Formula & Space group & System & Functional & Result & experiment \\
\hline
GaPO4 & C2221 & - & GGA-PBEsol & lattice parameter a 7.004 angstrom; cell length b 7.029 angstrom; lattice constant c 6.954 angstrom; ρ_calc 3.195 g cm⁻³; nearest-neighbor distance averaged over all atoms 1.589 angstrom; minimum first-shell coordination distance d_min of P 1.542 angstrom & a = 6.967, b = 6.967, c = 6.866 Å (diffraction, on the paper's own axes), density = 3.26 g/cm³ (orthorhombic (pseudotetragonal), metastable modification, X-ray density) \\
NiAs-type MoN & - & ε_[0001] = +1.2%, uniaxial & GGA-PBE & lattice parameter a 2.847 angstrom; lattice constant c 5.741 angstrom; ρ_calc 9.058 g cm⁻³; nearest-neighbor distance averaged over all atoms 2.182 angstrom; minimum first-shell coordination distance d_min of Mo 2.182 angstrom; maximum distance from Mo to its first-shell neighbors 2.182 angstrom & unstrained MoN (hexagonal): density = 9.18 g/cm³ (theoretical (full) density) \\
TiTaCu6 & Pmm2 & - & r²SCAN & lattice parameter a 4.284 angstrom; cell length b 5.502 angstrom; lattice constant c 4.364 angstrom; ρ_calc 9.849 g cm⁻³; nearest-neighbor distance averaged over all atoms 2.524 angstrom & - \\
Ni6In2BiSb & Pmm2 & -1% biaxial strain parallel to (100) & r²SCAN & lattice parameter a 4.238 angstrom; cell length b 5.111 angstrom; lattice constant c 7.228 angstrom; ρ_calc 9.679 g cm⁻³; nearest-neighbor distance averaged over all atoms 2.488 angstrom; minimum first-shell coordination distance d_min of Sb 2.375 angstrom & - \\